First-principles data

At the DFT-PBE level, Pb5SnS4Se2 (C2/m) shows a volume of 28 Å³/atom.
At the PET-MAD-S 1.6 (machine-learned potential) level, Cd4HgZnS6 (Cm) (at 4 GPa) shows a volume of 23 Å³/atom.
According to DFT-PBE, ScCo3B2 (P6/mmm) has a volume of 10 Å³/atom. In the lab, ScCo3B2 (P6/mmm) shows a volume of 10.23 Å³/atom (diffraction).
According to DFT (LDA), cubic Ni$_4$N (+0.5% (110) biaxial strain) has a volume of 10 Å³/atom.
At the DFT-r2SCAN level, HfGe$_4$SiN$_8$ (R3m) shows a volume of 10 Å³/atom.
At the DFT-PBE level, Ga$_2$InN$_3$ (P3m1) shows a volume of 13 Å³/atom.
At the optB88-vdW level, Ti2Mo2Ge3Si5 (Amm2) shows a volume of 15 Å³/atom.
At the PET-OMat-S (machine-learned potential) level, TiTaNb2Ru4 (Amm2) shows a volume of 16 Å³/atom.